{"formula": "rhombohedral Hg4ZnS2Te3", "sg": "R3m, #160", "xc": "PET-OMat-S (machine-learned potential)", "G_Hill [GPa]": 15.19, "Hill-averaged Young's modulus [GPa]": 40.37, "Poisson's ratio (Voigt–Reuss–Hill average)": 0.329, "polycrystalline longitudinal sound velocity [km s⁻¹]": 2.925, "polycrystalline transverse sound velocity [km s⁻¹]": 1.477, "θ_D^el [K]": 156.4}
{"formula": "monoclinic In6Te3Se2S", "sg": "Cm, #8", "case": "sheared by +3.38% between the [010] and [001] axes", "xc": "PBE+D3(BJ)", "mean nearest-neighbour (NN) spacing [angstrom]": 2.715, "shortest In–neighbor distance in the first coordination shell [angstrom]": 2.584, "largest In–ligand distance in the first coordination shell [angstrom]": 2.822}
{"formula": "hexagonal WSiC2", "sg": "P63mc, #186", "case": "under biaxial strain of -1% in the (11-20) plane", "xc": "GGA-PBEsol", "volume [A^3/atom]": 11.4}
{"formula": "tetragonal GeSi2", "sg": "I-4m2, #119", "case": "under biaxial strain of -1% in the (001) plane", "xc": "MACE-MPA-0 (machine-learned potential)", "E_strain [meV atom⁻¹]": 1.610, "mean in-plane stress σ_∥ (positive = tensile) [GPa]": -1.209}
{"formula": "orthorhombic In3B5N8", "sg": "Pmm2, #25", "xc": "rev-vdW-DF2", "theoretical band gap [eV]": 0.33}
{"formula": "trigonal TaNbSSe3", "sg": "P3m1, #156", "xc": "r2SCAN meta-GGA", "density of states within about 0.2 eV of the Fermi energy [states/eV per atom]": 0.814}
{"formula": "cubic Au2Pb", "sg": "Fd-3m, #227", "case": "under biaxial strain of +1.2% in the (110) plane", "xc": "GGA-PBEsol", "volume [A^3/atom]": 21.2, "expt.": "unstrained Au2Pb (Fd-3m): volume = 20.75 Å³/atom (diffraction)"}
{"formula": "PbSnO3", "sg": "P4mm", "xc": "GW (G₀W₀@PBE)", "theoretical direct band gap [eV]": 3.591, "expt.": "PbSnO3 (Fd-3m): band gap = 2.8 eV (powder, UV-vis diffuse reflectance)"}